DFT results

According to r²SCAN0, NiSO4·H2O in C2/c has a theoretical least direct gap of 7.62 eV. According to r²SCANh, β-lead fluoride has a theoretical least direct gap of 5.82 eV. In experiments on PbF2 (Fm-3m), the band gap is 5.84 eV (298 K, reflectance). According to DFT-HSE06, CdSc2S4 thiospinel has a theoretical least direct gap of 1.98 eV. Experimentally, it has a band gap of 2.3 eV (spinel). At the QSGW level, antifluorite Mg2Ge in Fm-3m (on the r2SCAN structure) shows a theoretical least direct gap of 1.97 eV. When Mg2Ge (Fm-3m) is measured, the smallest direct gap is 1.64 eV. According to evGW0, BaIn2O4 (barium indium oxide) in P2_1/c (r2SCAN-optimized structure) has a theoretical least direct gap of 3.26 eV. In the lab, it shows a band gap of 2.8 eV (monoclinic, powder, diffuse reflectance). At the HISS level, CsGdCdSe3 (cesium gadolinium cadmium selenide) in Cmcm (geometry optimized at the r²SCAN+rVV10 level) shows a theoretical least direct gap of 3.51 eV. As measured, CsGdCdSe3 (Cmcm) has a band gap of 2.54 eV (single crystal, (001) face). According to r²SCANh, alpha-KNO3 in Pnma has a theoretical least direct gap of 4.61 eV. According to DD-r²SCANH with spin-orbit coupling, Y3Ga5O12 garnet (r2SCAN-optimized structure) has a theoretical least direct gap of 6.59 eV. When it is measured, the band gap is 6.6 eV (garnet, 298 K). According to G0W0@r²SCAN, titanium trisulfide (TiS3) in P2_1/m (geometry optimized at the r²SCAN+rVV10 level) has a theoretical least direct gap of 1.14 eV. In the lab, it shows a band gap of 1.3 eV. At the B3LYP level, zircon-type YAsO4 in I41/amd (on the r2SCAN structure) shows a theoretical least direct gap of 6.36 eV. According to revPBE, chalcopyrite copper aluminum disulfide in I-42d has a theoretical least direct gap of 1.60 eV. Measurements on it find a band gap of 3.45 eV. At the TASK level, ordered Ba0.6Sr0.4TiO3 in C2/m (r2SCAN-optimized structure) shows a theoretical least direct gap of 2.69 eV. In experiments on Ba0.6Sr0.4TiO3 (alloy, Pm-3m), the smallest direct gap is 3.55 eV (film, optical transmission). According to HSEsol, Ba3ThSe7 (barium thorium selenide) in Imm2 has a theoretical least direct gap of 1.76 eV. According to B3LYP, monoclinic B2S3 in P21/c (remark: it relaxed far from the starting structure) has a theoretical least direct gap of 4.12 eV. At the G0W0@HSE06 level, zinc-blende ZnSe in F-43m (on the r2SCAN structure) shows a theoretical least direct gap of 3.01 eV. Experimentally, ZnSe (F-43m) has a band gap of 2.8 eV (0 K). At the GLLB-SC level, MnGeAs2 in I-42d (on the r2SCAN structure) shows a theoretical least direct gap of 1.76 eV. According to LAK, BaSn2S5 (barium tin sulfide) in Pccn (geometry optimized at the r²SCAN+rVV10 level) has a theoretical least direct gap of 2.43 eV. At the G0W0@PBE level, hexagonal sodium antimonide (geometry optimized at the r²SCAN+rVV10 level) shows a theoretical least direct gap of 1.17 eV. Experiment gives it a band gap of 1.1 eV (hexagonal, n-type photocathode). According to r²SCAN0, distorted-rutile niobium dioxide in I4_1/a has a theoretical least direct gap of 2.48 eV. According to BLYP, lanthanum hafnate pyrochlore has a theoretical least direct gap of 4.18 eV. At the HISS level, thallium lead iodide (TlPbI3) in Cmcm (geometry optimized at the r²SCAN+rVV10 level) shows a theoretical least direct gap of 3.01 eV. When it is measured, the band gap is 2.3 eV. According to DFT-PBE, Li2In2GeS6 in Cc has a theoretical least direct gap of 2.03 eV. Experimentally, it has a band gap of 3.45 eV (powder). At the B3LYP level, Li2SO4·H2O in P2_1 shows a theoretical least direct gap of 7.74 eV. At the LC-ωPBE level, c-boron arsenide (r2SCAN-optimized structure) shows a theoretical least direct gap of 8.64 eV. In the lab, it shows a smallest direct gap of 4.12 eV (298 K, ellipsometry). At the G0W0@r²SCAN, plus r²SCAN's shift by spin-orbit coupling level, CaZn2N2 (calcium zinc nitride) in P-3m1 (r2SCAN-optimized structure) shows a theoretical least direct gap of 1.92 eV. In the lab, it shows a band gap of 1.98 eV (trigonal, isostructural to CaMg2N2, ceramic, 10 K, photoluminescence). According to DFT-r2SCAN, Pb4Ga4GeS12 in P-421c has a theoretical least direct gap of 2.80 eV. As measured, it has a band gap of 2.28 eV (optical absorption edge). According to OFR2, cubic gallium nitride has a theoretical least direct gap of 1.63 eV. As measured, it has a band gap of 3.3 eV (zincblende, 0 K, direct). According to G0W0@r²SCAN, manganese phosphorus triselenide (MnPSe3) in R-3 (geometry optimized at the r²SCAN+rVV10 level) has a theoretical least direct gap of 2.68 eV. Measurements on it find a band gap of 2.5 eV. At the QSGW level, Li2MoO3(TeO3) in P2_1/c (r2SCAN-optimized structure) shows a theoretical least direct gap of 6.12 eV. According to B3LYP, RbY(TeO3)2 in Pnma has a theoretical least direct gap of 5.04 eV. According to r²SCAN+rVV10, corrected for spin-orbit coupling, bismuth thiophosphate (BiPS4) in Ibca has a theoretical least direct gap of 1.40 eV. At the G0W0@r²SCAN level, LiBaB9O15 in R-3c (on the r2SCAN structure) shows a theoretical least direct gap of 9.02 eV.